crystal & space group & case & method & remark & result & measured \\
\hline
NbV3O10 & Pm & - & HSE06 & - & computed widest gap in the density of states around EF 3.328 eV; computed highest occupied to lowest unoccupied eigenvalue gap 3.328 eV & - \\
InGaBAs3 & P1 & neutral In antisite on the Ga site (site 1 of 2), 24-atom cell & HISS & - & computed widest gap in the density of states around EF 0.896 eV; computed highest occupied to lowest unoccupied eigenvalue gap 0.896 eV & - \\
Cd3ZnSe2Te2 & Pmm2 & neutral Te vacancy (next to 2 Cd and 2 Zn), 32-atom cell & BLYP+D3 & - & computed widest gap in the density of states around EF 0.993 eV; computed highest occupied to lowest unoccupied eigenvalue gap 0.993 eV & - \\
Ag2SnSiTe4 & Fmm2 & - & HSE06 & - & computed widest gap in the density of states around EF 0.679 eV; computed highest occupied to lowest unoccupied eigenvalue gap 0.679 eV & - \\
antiferrodistortive strontium titanium oxide & - & Lu substitutional on Sr, 1 in 8 & HSE06 & doubtful: the moment doesn't fit the electron count, so bands are partly filled on this k-mesh & computed widest gap in the density of states around EF 3.559 eV; computed highest occupied to lowest unoccupied eigenvalue gap 0.000 eV; net magnetic moment of the simulation cell (spin only) 0.743 μ_B; maximum site-projected spin moment 0.100 μ_B & undoped SrTiO3 (perovskite, I4/mcm): band gap 3.26 eV (single crystal, 3 K, optical absorption) \\
BaLaAgS3 & Cmcm & Bi substitutional on S (5-fold site), 1 in 18 & HSE06 & doubtful & computed widest gap in the density of states around EF 0.887 eV; computed highest occupied to lowest unoccupied eigenvalue gap 0.000 eV & - \\
MgBiO3 & R3 & - & LAK & - & computed widest gap in the density of states around EF 1.334 eV; computed highest occupied to lowest unoccupied eigenvalue gap 1.334 eV & - \\
MgCdSTe & R3m & Mn substitutional on Cd (next to 1 S and 3 Te), 1 in 8 & HISS & - & computed widest gap in the density of states around EF 1.452 eV; computed highest occupied to lowest unoccupied eigenvalue gap 1.452 eV; net magnetic moment of the simulation cell (spin only) 5 μ_B; maximum site-projected spin moment 4.466 μ_B & - \\